Within DFT-r2SCAN, orthorhombic LaYO3 in Pnma is found to have a calculated band gap E<sub>g</sub> of 5.02 eV.
Within DFT-HSE06, a (110) thin film of Sc<sub>2</sub>HfCu (around 9 Å in thickness, indices relative to the ordered structure's axes, outermost Cu exchanged for Ag) is found to have a calculated band gap E<sub>g</sub> of 0.00 eV.
Within DFT-PBEsol, a Cu<sub>5</sub>P<sub>2</sub>(110) slab in Ibam, no. 72 (10.2 Å thick film) is found to have a calculated band gap E<sub>g</sub> of 0.00 eV.
NbTeSe in Cm was studied in r2SCAN+D3(BJ)-ATM, where its calculated band gap E<sub>g</sub> equals 0.00 eV.
Experiment gives SrCuO2 (Cmcm) an optical gap of 1.42 eV (roughly, for light polarised along the Cu–O chains, at 300 K, by optical absorption and photoreflectance, on a single crystal). a SrCuO<sub>2</sub>(100) slab in Cmcm, no. 63 (3.6 Å thick film) was studied in HISS, where its calculated band gap E<sub>g</sub> equals 0.00 eV.
The (0001) surface of Pd3AuSn2Sb6 in R-3 (7.5 Å film) was studied in N12, where its calculated band gap E<sub>g</sub> equals 0.00 eV.
a Mg<sub>2</sub>Sc<sub>2</sub>Ir<sub>4</sub>B(101) slab in I4/mmm, no. 139 (4.7 Å thick film) was studied in DFT-HSE06, where its calculated band gap E<sub>g</sub> equals 0.00 eV.
Within rMS-RPBEl, WRh<sub>4</sub>Pt<sub>4</sub> in I4/mmm, no. 139 is found to have a calculated band gap E<sub>g</sub> of 0.00 eV.
Within HSE03, the (100) surface of Rb2KOCl in Cmcm (4.1 Å film) is found to have a calculated band gap E<sub>g</sub> of 1.50 eV.
Experiment gives bulk YGe (Cmcm) a band gap of 0 eV (metallic, no gap). Within HSEsol, an YGe(100) slab in Pnma, no. 62 (7.9 Å thick film) is found to have a calculated band gap E<sub>g</sub> of 0.00 eV.
Within DFT-HSE06, EuZn<sub>2</sub> in Imma, no. 74 is found to have a calculated band gap E<sub>g</sub> of 0.00 eV.
a Sc<sub>3</sub>Se(110) slab in I-4, no. 82 (7.8 Å thick film) was studied in DFT-PBEsol, where its calculated band gap E<sub>g</sub> equals 0.00 eV.